Calculated properties

We ran HSE06 hybrid DFT on Y₂PbC (P6₃/mmc) and found that its volume is 23 A^3/atom.
When PdNiGe₂ (P4mm) is calculated with revTPSS, the density of states within about 0.2 eV of the Fermi energy is 0.310 states/eV per atom and the average Fermi velocity is 6.203 10⁵ m/s.
When double perovskite Ba₂NiMoO₆ is calculated with HSE06 hybrid DFT, the volume is 13 A^3/atom. As measured, Ba2NiMoO6 (Fm-3m) has a volume of 13.03 Å³/atom (diffraction).
When ZnK2CdF6 (P4/mmm) (at 3 GPa) is calculated with B1WC, the calculated band-gap energy is 4.8 eV.
We ran r2SCAN+rVV10 on Si₄H₈N₂S₂ (C2/c) ((100) plane strained biaxially by -3%) and found that its a is 15.07 Å, its b lattice parameter is 4.615 Å, its lattice parameter c is 12.33 Å, its mass per unit volume is 1.671 g/cc, its avg. NN distance rNN is 1.561 Å and its shortest center-to-vertex distance in the N coordination polyhedron is 1.469 Å.
We ran r2SCAN meta-GGA on Ba₂IrNiZn₆ (R3̄m) (uniaxial [11̄00] strain of +2%) and found that its density of states within about 0.2 eV of the Fermi energy is 0.284 states/eV per atom, its E(ε) − E(0) is 1.165 meV/atom and its uniaxial stress (+ tensile, − compressive) is 0.865 GPa.
When Hf₂CoRh (P4/mmm) is calculated with r2SCAN-L, the density of states within about 0.2 eV of the Fermi energy is 0.981 states/eV per atom and the average Fermi velocity is 3.895 10⁵ m/s.
When GaAl₅N₅Sb (P3m1) ((0001) plane strained biaxially by +2.25%) is calculated with r2SCAN+rVV10, the density of states within about 0.4 eV of the Fermi energy is 0.095 states/eV per atom, the E(ε) − E(0) is 14.80 meV/atom and the average in-plane normal stress (+ tensile, − compressive) is 7.864 GPa.
When AgPtB (P3̄m1) (uniaxial [112̄0] strain of -1%) is calculated with DFT (PBEsol), the volume is 13 A^3/atom.
We ran DFT (PBEsol) on Fe₃In₂B₂ (Cmmm) (moments aligned ferromagnetically) and found that its a is 2.920 Å, its b lattice parameter is 19.68 Å, its lattice parameter c is 2.855 Å, its mass per unit volume is 8.479 g/cc and its avg. NN distance rNN is 2.231 Å.
We ran DFT (PBEsol) on Ba₂Zn₂Se₃S (C2/m) and found that its total energy with respect to the Pm-ordered phase is 0.683 meV/atom and its hole effective mass mh* harmonically averaged over directions is 0.735 m₀.
We ran MACE-MPA-0 (machine-learned potential) on PdCu2Al (P4/mmm) and found that its polycrystalline shear modulus in the Voigt-Reuss-Hill approximation is 51.08 GPa, its Young's modulus (Voigt–Reuss–Hill average) is 137.3 GPa, its C11 is 174.0 GPa, its C12 is 148.9 GPa, its C13 is 116.2 GPa and its C33 is 208.6 GPa.